trigonal indium aluminum nitride InAlN2 [No. 156] ([0001] axis strained uniaxially by +1%) was studied in PBE, where its average volume per atom equals 13 A^3/atom.

monoclinic magnesium manganese oxide Mg3MnO4 [No. 12] ([001] axis strained uniaxially by -1.5%) was studied in rigid-ion Morse (force field), where its average volume per atom equals 10 A^3/atom.

Within PET-OMat-S (machine-learned potential), trigonal cobalt ruthenium silicide Co2RuSi6 [No. 164] is found to have an average volume per atom of 14 A^3/atom.

WMoS4 [P-6m2] was studied in GFN1-xTB (tight binding) (remark: doubtful: it relaxed to a cell whose proportions differ from the given one's by over 8%), where its average volume per atom equals 17 A^3/atom.

TaNb3P4 [C2] (-1% uniaxial strain along [100]) was studied in PBEsol, where its average volume per atom equals 15 A^3/atom.

Within PET-OMAD-S (machine-learned potential), trigonal Ge1 Sn5 [No. 156] is found to have an average volume per atom of 33 A^3/atom.

orthorhombic barium carbonate (BaCO3) [No. 62] was studied in PBE, where its average volume per atom equals 17 A^3/atom. When BaCO3 (Pnma) is measured, the volume is 15.22 Å³/atom (diffraction).

Within SevenNet-0 (machine-learned potential), B2 CoFe (3 GPa) is found to have an average volume per atom of 10 A^3/atom. Experimentally, CoFe (Pm-3m) at ambient pressure has a volume of 11.66 Å³/atom (diffraction).

Within PBE, cubic intermetallic LiPtInPb [No. 216] is found to have an average volume per atom of 20 A^3/atom.

Within PBE, hexagonal zirconium aluminum arsenide Zr10Al3As3 [No. 189] is found to have an average volume per atom of 20 A^3/atom.

cubic C1 Ge3 Si4 [No. 215] (+3% (001) biaxial strain) was studied in r2SCAN+rVV10, where its average volume per atom equals 19 A^3/atom.

Within PET-OMat-S (machine-learned potential), trigonal C2 Si1 Ti1 [No. 156] is found to have an average volume per atom of 12 A^3/atom.

Zr5CN4 [C2/m] (+1% biaxial strain in the (001) plane) was studied in PBEsol, where its average volume per atom equals 12 A^3/atom.

monoclinic iridium cobalt silicide IrCoSi2 [No. 4] (+2.4% (001) biaxial strain) was studied in PBEsol, where its average volume per atom equals 12 A^3/atom.

Ruddlesden-Popper strontium orthotitanate was studied in PBEsol, where its average volume per atom equals 13 A^3/atom. In the lab, it shows a volume of 13.58 Å³/atom (diffraction).

tetragonal Au1 Hf1 P1 Si1 [No. 129] was studied in PET-OMAD-S (machine-learned potential), where its average volume per atom equals 16 A^3/atom.

Within r2SCAN, NaCl-type magnesium selenide is found to have an average volume per atom of 20 A^3/atom.

Within rigid-ion Morse (force field), NiO [R-3m] (+1.2% uniaxial strain along [0001]) is found to have an average volume per atom of 9 A^3/atom. When unstrained NiO (Fm-3m) is measured, the volume is 9.11 Å³/atom (diffraction).

orthorhombic tantalum niobium carbide Ta3NbC4 [No. 65] was studied in PBEsol, where its average volume per atom equals 11 A^3/atom.

Within PBEsol, orthorhombic S1 Se1 Zn2 [No. 46] is found to have an average volume per atom of 21 A^3/atom.

Within r2SCAN, cubic Cs2 I6 Li1 Sb1 [No. 225] (+1.5% (001) biaxial strain) is found to have an average volume per atom of 44 A^3/atom.

Within PBEsol, rhombohedral magnesium silicide MgSi2 [No. 166] ([0001] axis strained uniaxially by -0.8%) is found to have an average volume per atom of 19 A^3/atom.

Within CHGNet 0.3.0 (machine-learned potential), trigonal intermetallic Pt2In3 [No. 164] is found to have an average volume per atom of 21 A^3/atom.

wurtzite-stannite CZTS was studied in PBE, where its average volume per atom equals 20 A^3/atom. When Cu2ZnSnS4 (I-4) is measured, the volume is 20.02 Å³/atom (293 K, diffraction).